Computed values

[r2SCAN] InGa3Sb3As (space group Pmm2), +0.75% uniaxial strain along [100] (remark: without LO-TO splitting): top zone-centre optical mode = 235 cm⁻¹
[r2SCAN] Cu2Se3Si (space group Imm2) (remark: without LO-TO splitting): top zone-centre optical mode = 427 cm⁻¹
[PET-MAD-S 1.6 (machine-learned potential)] wurtzite CdTe (space group P63mc) (remark: without LO-TO splitting): top zone-centre optical mode = 142 cm⁻¹; vs measured: CdTe (F-43m): highest zone-centre phonon = 141 cm⁻¹ (Raman scattering)
[PBEsol] PbTa2 (space group I4/mmm), -1.2% biaxial strain in the (110) plane (remark: without LO-TO splitting): top zone-centre optical mode = 169 cm⁻¹
[HSE06+D3(BJ)] HfPt2S2Se4 (space group C2/m) (remark: without LO-TO splitting): top zone-centre optical mode = 334 cm⁻¹
[PBEsol] In5AlSb3As3 (space group P3m1) (remark: without LO-TO splitting): top zone-centre optical mode = 333 cm⁻¹
[PBEsol] half-Heusler AsCoTi, at 16 GPa (remark: without LO-TO splitting): top zone-centre optical mode = 334 cm⁻¹
[r2SCAN] K4AgCl5 (space group R-3m) (remark: without LO-TO splitting): top zone-centre optical mode = 213 cm⁻¹
[PET-OMat-S (machine-learned potential)] AsBi2Sb5Ti4 (space group Amm2), -2.4% biaxial strain in the (010) plane (remark: without LO-TO splitting): top zone-centre optical mode = 277 cm⁻¹
[LDA] AlAu2La (space group R-3m) (remark: without LO-TO splitting): top zone-centre optical mode = 277 cm⁻¹
[r2SCAN] CdI4Li2 (space group Cmmm) (remark: without LO-TO splitting): top zone-centre optical mode = 258 cm⁻¹
[PBEsol] TeO2 (space group Fdd2), +2% biaxial strain in the (001) plane (remark: without LO-TO splitting): top zone-centre optical mode = 706 cm⁻¹; vs measured: TeO2 (P41212): highest zone-centre phonon = 786 cm⁻¹ (at 85 K, by Raman scattering, on a single crystal)
[PBEsol] Lu2Se3 (space group P-3m1) (remark: without LO-TO splitting): top zone-centre optical mode = 194 cm⁻¹
[AM05] B19 MoPt, +1% uniaxial strain along [001] (remark: without LO-TO splitting): top zone-centre optical mode = 223 cm⁻¹
[PBEsol] AgIn4LaS8 (space group R3m) (remark: without LO-TO splitting): top zone-centre optical mode = 338 cm⁻¹
[HSE12] VGa (space group Cmcm) (remark: without LO-TO splitting): top zone-centre optical mode = 332 cm⁻¹
[PBEsol] Al2Fe3In (space group P4/mmm) (remark: without LO-TO splitting): top zone-centre optical mode = 343 cm⁻¹
[SevenNet-0 (machine-learned potential)] Cu2HgPbS4 (space group I-42m), at 4 GPa (remark: without LO-TO splitting): top zone-centre optical mode = 284 cm⁻¹
[MACE-MPA-0 (machine-learned potential)] ZrPdAg (space group P4/nmm) (remark: without LO-TO splitting): top zone-centre optical mode = 205 cm⁻¹
[r2SCAN] zinc blende SeZn, at 0.5 GPa (remark: without LO-TO splitting): top zone-centre optical mode = 207 cm⁻¹; vs measured: SeZn (zinc blende, F-43m) at ambient pressure: highest zone-centre phonon = 205 cm⁻¹ (powder, 300 K, Raman scattering)
[EAM (force field)] NiPt2W (space group I4/mmm) (remark: without LO-TO splitting): top zone-centre optical mode = 205 cm⁻¹
[PBEsol] cubic CaZrF6 (space group Fm-3m) (remark: without LO-TO splitting): top zone-centre optical mode = 622 cm⁻¹; vs measured: highest zone-centre phonon = 637 cm⁻¹ (powder, 295 K, micro-Raman)
[PBEsol] BaLuO2Cl (space group P4mm) (remark: without LO-TO splitting): top zone-centre optical mode = 455 cm⁻¹
[r2SCAN] Al6AsP5 (space group C222), +2.4% uniaxial strain along [010] (remark: without LO-TO splitting): top zone-centre optical mode = 455 cm⁻¹
[PBEsol] Hf4Ru (space group I4/m), at 6 GPa (remark: without LO-TO splitting): top zone-centre optical mode = 177 cm⁻¹
[HSE06] ordered Si0.5Ge0.5 (space group P63mc), +1% biaxial strain in the (10-10) plane (remark: without LO-TO splitting): top zone-centre optical mode = 417 cm⁻¹; vs measured: Si0.5Ge0.5 (diamond-type random alloy, Fd-3m): highest zone-centre phonon = 490 cm⁻¹ (film, 300 K, Raman scattering)
[rigid-ion Morse (force field)] GeO8SnZn4 (space group F-43m) (remark: without LO-TO splitting): top zone-centre optical mode = 890 cm⁻¹
[r2SCAN] Hf3Rh4Sb4Ti (space group P-43m) (remark: without LO-TO splitting): top zone-centre optical mode = 236 cm⁻¹
[r2SCAN+D3(BJ)] Cl6Rb2Zr (space group R-3) (remark: without LO-TO splitting): top zone-centre optical mode = 334 cm⁻¹
[PBEsol] trirutile-type Bi2MgO6, +2% uniaxial strain along [001] (remark: without LO-TO splitting): top zone-centre optical mode = 637 cm⁻¹
[PBEsol+D4] BrH3S (space group R3m), -1.5% uniaxial strain along [1-100] (remark: without LO-TO splitting): top zone-centre optical mode = 2052 cm⁻¹
[r2SCAN+D3(BJ)] CdF6Th (space group Fm-3m), on the lattice of CaThF6 (remark: without LO-TO splitting): top zone-centre optical mode = 575 cm⁻¹